With DFT (LDA), we obtain for the (110) surface plane of tetragonal Pt3CuAl2 intermetallic [No. 123] (8.0 Å film) a near-Fermi-level density of states (DOS, window half-width ≈ 0.2 eV) of 0.390 states/eV per atom. Calculations on monoclinic iron sulfide Fe3S4 [No. 12] with DFT-r2SCAN yield a near-Fermi-level density of states (DOS, window half-width ≈ 0.4 eV) of 0.472 states/eV per atom, a spin polarization near the Fermi level of -0.47 % and a largest on-site spin moment of 1.666 Bohr magnetons. Measurements on Fe3S4 (Fd-3m) find an ordered moment of 3.25 μB (for Fe, on the octahedral site, the larger of the two, at 10 K, by neutron powder diffraction).